| Formula | Space group | System | Method | Remark | Theoretical band gap [eV] | experiment |
|---|---|---|---|---|---|---|
| (110) Ag2TeS surface | Cmc21, no. 36 | 4.1 Å thick film | HSE06 | - | 2.46 | - |
| Pd4Cu3In2 | C2/m | (010) surface, 4.0 Å film | HSE06 | - | 0.00 | - |
| (001) Al3Ga2N5 surface | I4/mmm, no. 139 | 10.3 Å thick film | HSE03 | - | 3.62 | Al3Ga2N5 (alloy, P63mc): band gap 5.0 eV (film, 10 K, band-edge photoluminescence peak) |
| MgTe | R-3m, no. 166 | - | evGW0@r2SCAN | - | 3.36 | MgTe (phase not stated): band gap 3.6 eV |
| (001) TaRhO4 surface | P2/c, no. 13 | 5.1 Å thick film | r²SCAN | - | 0.53 | - |
| Si8Ge3C3Sn2 | Pm, no. 6 | - | SCAN | - | 0.00 | - |
| AuMoTi2 | Fm-3m, no. 225 | - | r²SCAN | - | 0.00 | - |
| (11-20) Cd3MgSe3Te surface | P3m1, no. 156 | 10.9 Å thick film | HISS | - | 2.46 | - |
| NaLiTe | P4/nmm | (100) surface, 6.7 Å film | HSE06 | - | 2.38 | - |
| (110) Bi2GaIn surface | C2/m, no. 12 | 8.5 Å thick film | r²SCAN | - | 0.00 | - |
| SrBa3Po4 | Pm-3m, no. 221 | - | PBEsol | - | 1.32 | - |
| Ga4Se3S | C2/m, no. 12 | - | HSE06+D3(BJ) | - | 2.01 | - |
| SrCF | C2/m, no. 12 | - | HSEsol | - | 4.93 | - |
| (100) Mn3Sr2As2O2 surface | I4/mmm, no. 139 | 7.8 Å thick film | HSE06 | - | 0.00 | - |
| AlSiP3 | Pnma, no. 62 | - | SOGGA | doubtful: the gap is so narrow that the bands may be crossed or inverted | 0.09 | - |
| VTiZrSe6 | Cm, no. 8 | - | HSE06+D3(BJ) | - | 0.00 | - |
| (100) In6Ni4La surface | I-42m, no. 121 | 10.0 Å thick film | HSE06 | - | 0.00 | - |
| Y2PtTe | R-3m | - | HISS | - | 0.00 | - |
| WSTe | Imm2, no. 44 | isolated sheet, layer number N = 1 | GW (G0W0 from r2SCAN) | - | 2.06 | - |
| (010) Ti2Hf3C2N3 surface | Imm2, no. 44 | 4.5 Å thick film | PBEsol | - | 0.00 | - |
| Mg2YNi | Cmcm | (010) surface, 9.9 Å film | HSE06 | - | 0.00 | - |
| Co2SmB2 | I4/mmm, no. 139 | - | HSE06 | - | 0.00 | - |
| BiSb3Te6 | P21/m, no. 11 | - | HISS | - | 0.64 | BiSb3Te6 (alloy, R-3m): band gap 0.17 eV (FTIR absorption edge) |
| (100) Ni2PtCo3 surface | C2/m, no. 12 | 11.4 Å thick film | HSE06 | - | 0.00 | - |
| (010) Sn3Co2Y3 surface | C2/m, no. 12 | 10.8 Å thick film | SG4 | - | 0.00 | - |
| Sn2HfS3Se3 | R3, no. 146 | isolated sheet, layer number N = 1 | HSE06+D3 | - | 1.23 | - |
| Ti8Nb | I4/mmm | (110) surface, 12.3 Å film | vdW-DF3-opt1 | - | 0.00 | - |
| ZrS2 | Fd-3m | (001) surface, 7.7 Å film | HISS | - | 1.85 | bulk ZrS2 (phase not stated): band gap 1.68 eV (indirect) |
| Zr3HfO8 | Pm, no. 6 | - | WC | - | 2.98 | - |
| (001) GeSi3 surface | Pmmn, no. 59 | slab thickness 10.9 Å, H-passivated | HSE06 | - | 1.77 | - |
| (10-10) Al6Ni surface | R-3, no. 148 | 10.5 Å thick film | HSE06 | - | 0.00 | - |
| RbCsBr2F2 | Cmcm, no. 63 | - | r2SCAN+D4 | - | 2.74 | - |